PBE+D3 predicts that a 2D sheet of BiSbS2I2 in Pmn2_1 (1 ML) has an ionization potential (IP) of 5.70 eV.
GGA-PBE gives an OsSbSe(001) slab in P2_1/c (11.8 Å slab) a work function φ of 4.62 eV.
GGA-PBEsol gives the neutral Zr vacancy (V_Zr) in Hf2ZrCN2 in Imm2 (30 atoms per supercell, pure elements as reference) a defect formation energy of 4.58 eV.
SevenNet-l3i5 (machine-learned potential) gives Al3Ga2Sb5 in C2 an enthalpy of formation of -0.16 eV atom⁻¹.
GGA-PBEsol gives a Si dopant on a Ga site (Si_Ga) in CoCuGaAs in Pmn2_1 (substitution level 1/8) a density of electronic states g(E) within roughly 0.4 eV on either side of the Fermi level of 0.453 states/eV per atom.
vdW-DF-cx gives neutral antisite W on the Se sublattice (W_Se) (site 2 of 6) in WMo3Se6Te2 in P3m1 (periodic cell with 36 atoms) (remark: doubtful: the moment doesn't fit the electron count, so bands are partly filled on this k-mesh) a cell spin magnetic moment of 1.25 μ_B and a max. atomic spin moment ms of 0.639 μ_B.
r²SCAN+D4 predicts that the (311) surface of In in Fm-3m (9.7 Å film) has a work function φ of 3.99 eV. Experimentally, In (I4/mmm) has a work function of 4.12 eV.
GGA-PBE predicts that the neutral O vacancy (V_O) (next to 1 Hf and 1 Zr) in Ba2HfZrO6 in P4/mmm (30 atoms per supercell, pure elements as reference) has a defect formation energy of 6.53 eV.
r²SCAN predicts that a sheet of MnP2SnSe6 has an orientationally averaged effective hole mass (harmonic average) of 0.501 m_0 and a max. atomic spin moment ms of 4.261 μ_B.
PET-MAD-S 1.6 (machine-learned potential) gives the neutral Te vacancy (V_Te) (next to 3 Ga) in Ge2SbGaTe5 in P3m1 (36 atoms per supercell, pure elements as reference) (remark: doubtful: it includes the strain energy of another functional's geometry) a defect formation energy of 1.21 eV.
GGA-PBEsol predicts that LaRhSi3 in I4mm has an a of 4.241 angstrom and a unit cell dimension c of 9.786 angstrom. As measured, it has a = 4.269, c = 9.829 Å (BaNiSn3 type, powder x-ray diffraction).
LDA gives arsenopyrite (FeAsS) an atomic volume of 13.6 A^3/atom. In the lab, it shows a volume of 14.62 Å³/atom (diffraction).
GGA-PBE predicts that a (0001) thin film of Pb (thickness ≈ 15 Å, Cd substituted for the outermost Pb) has an average nearest-neighbor distance of 3.456 angstrom, an out-of-plane distance between the outermost atoms of 11.47 angstrom and a nearest-neighbour distance from a substitution site to the rest of the slab of 3.443 angstrom.
GGA-PBEsol predicts that MoGaAs in I4mm has a theoretical energy gap of 0.00 eV.
LDA predicts that Mg in R-3m has an atomic volume of 21.6 A^3/atom. As measured, Mg (P63/mmc) has a volume of 23.24 Å³/atom (diffraction).
GGA-PBEsol gives a L10 CoPt(110) slab (3.8 Å slab) a surface energy γ of 2.52 J m-2.